r²SCAN run on lead strontium titanium oxide (PbSrTi2O6) (No. 38) finished: volume per atom = 12.3 Å³/atom
GGA-PBE run on lead tin titanium oxide (Pb2SnTiO6) (No. 25), under biaxial strain of -1.6% in the (001) plane finished: volume per atom = 14.8 Å³/atom
DFT-LDA run on indium iodide (InI3) (No. 14) finished: calculated lowest direct bandgap = 1.770 eV
GGA-PBE run on Y2Co3Ga9 (Cmcm) finished: ΔEf = -0.48 eV/atom
DFT-LDA run on chromium arsenide (Cr2As) (No. 129) finished: maximum spin magnetic moment on a single atom = 0.868 μ_B [experiment: ordered moment = 0.4 μB (Cu2Sb type, for Cr, M(I) site)]
r²SCAN run on Be-Sc compound Be5Sc (No. 191) finished: DOS near EF (about ±0.2 eV) = 0.258 states/eV per atom
optB88-vdW run on beta1-ZnNi, -1% strain applied along the [110] axis finished: frequency of the lowest Γ-point optical mode (negative values denote imaginary frequencies) = 200.8 1/cm
MACE-MPA-0 (machine-learned potential) run on LuAl3O6 (R3) finished: volume per atom = 9.8 Å³/atom
SevenNet-l3i5 (machine-learned potential) run on ordered SnZr0.5Ti0.5O3 (No. 38) finished: frequency of the lowest Γ-point optical mode (negative values denote imaginary frequencies) = -116.3 1/cm
DFT-LDA run on Sb3InS3Se3 (No. 160) (remark: doubtful: the gap is so narrow that the bands may be crossed or inverted) finished: calculated band gap Eg = 0.14 eV
PET-OMat-S+D3(BJ) (machine-learned potential) run on Ti2Cd2P3Cl3 (No. 12) finished: ΔEf = -0.70 eV/atom
PBE+rVV10L run on Mo, under 5 GPa pressure finished: volume per atom = 15.4 Å³/atom [experiment: Mo (Im-3m) at ambient pressure: volume = 15.58 Å³/atom (diffraction)]